DFT-r2SCAN predicts that the (100) face of Ag$_{2}$Zn$_{8}$Ga in C2/m, #12 (film thickness 13.4 Å) has a calculated bandgap of 0.00 eV.
DFT-HSE06 predicts that the (100) face of Zr$_{3}$TiN$_{4}$ in I4/mmm, #139 (film thickness 6.7 Å) (remark: doubtful: it includes the strain energy of another functional's geometry) has a surface energy γ of 1.44 J m⁻².
DFT (LDA) gives the (11$\bar{2}$0) face of Sr$_{2}$PdZn in R3m, #160 (film thickness 8.8 Å) a D(E) averaged from about 0.2 eV below to about 0.2 eV above E$_{F}$ of 0.481 states/eV per atom.
DFT-PBEsol gives the (110) face of TaNbMoMn in P4mm, #99 (film thickness 6.6 Å) (remark: doubtful) a spin polarization P close to the Fermi level of -11.70 %.
DD-PBE0 predicts that Sr$_{3}$Lu$_{4}$O$_{9}$ in R3, #146 has a calculated largest energy gap near the Fermi level of 5.919 eV and a calculated electronic gap between occupied and empty levels of 5.919 eV.
DFT-HSE06 predicts that C15 NbCo$_{2}$ has a cell volume per atom of 12.3 Å³ per atom. In the lab, it shows a volume of 12.95 Å³/atom (diffraction).
DFT-r2SCAN gives RbTlIn$_{2}$I$_{2}$Cl$_{2}$ in P2/m, #10 an elastic Debye temperature θ$_{D}$ of 110.5 K.
DFT-PBEsol predicts that the (100) face of Ir$_{2}$Zn$_{2}$B in P4/mbm, #127 (film thickness 11.3 Å) has a workfunction of 4.45 eV.
rVV10 gives a 2D sheet of AgCoCl$_{3}$ in Cmc2$_{1}$, #36 (2 monolayers) (remark: not the ground state) an electron affinity (EA) of 5.76 eV.
DFT-r2SCAN gives a neutral S vacancy (next to 3 Ni and 1 S) in Ni3CuS8 in R-3 (24-atom cell) a D(E) averaged from about 0.4 eV below to about 0.4 eV above E$_{F}$ of 0.568 states/eV per atom.
DFT-r2SCAN predicts that the (10-11) surface of ScInO in R-3m (5.9 Å film) has a workfunction of 3.57 eV.
SG4 gives V$_{Ir}^{×}$ (site 1 of 3) in Sr$_{2}$MgIr$_{4}$Ge$_{3}$ in P$\bar{4}$m2, #115 (30-atom cell, chemical potentials of the pure elements) (remark: doubtful: it includes the strain energy of another functional's geometry) a formation energy of 1.71 eV.